DFT results

SevenNet-0 (machine-learned potential) predicts that monoclinic WMo₂N₃ (space group #12) (uniaxially strained by -2.4% along [001]) has a volume of 10.2 Å³ per atom.
GGA-PBE predicts that orthorhombic CaSrTi₂O₆ (space group #25) has a volume of 12.3 Å³ per atom.
GFN1-xTB (tight binding) predicts that rhombohedral InGa₃P₄ (space group #160) (under biaxial strain of +1.5% in the (0001) plane) has a volume of 23.6 Å³ per atom.
GGA-PBE predicts that tetragonal In₂NAs (space group #115) (at p = 4 GPa) has a volume of 21.0 Å³ per atom.
GGA-PBE predicts that orthorhombic PrNiIn₃Sn (space group #63) has a volume of 23.4 Å³ per atom.
GGA-PBE gives BaSrTi2O6 (space group P4/mmm) a volume of 12.7 Å³ per atom.
Experiment gives unstrained IrTe2 (C2) a volume of 23.77 Å³/atom (100 K, diffraction). PBE+D3(BJ) gives IrTe2 (space group P-3m1) (+2.25% uniaxial strain along [11-20]) a volume of 23.8 Å³ per atom.
As measured, unstrained ZrSi2 (Cmcm) has a volume of 16.71 Å³/atom (diffraction). vdW-DF2 gives orthorhombic zirconium disilicide (ZrSi₂) (space group #63) (under biaxial strain of -1% in the (001) plane) a volume of 17.9 Å³ per atom.
PET-OMat-S (machine-learned potential) gives MgZn4Se5 (space group R3m) a volume of 24.3 Å³ per atom.
GGA-PBE predicts that orthorhombic Ba₃ZrSn₂O₉ (space group #65) has a volume of 15.0 Å³ per atom.
PET-OMAD-S (machine-learned potential) predicts that tetragonal LaPd₂Sb₂ (space group #129) has a volume of 22.3 Å³ per atom.
GGA-PBE gives tetragonal MgLa₂O₄ (space group #139) a volume of 13.8 Å³ per atom.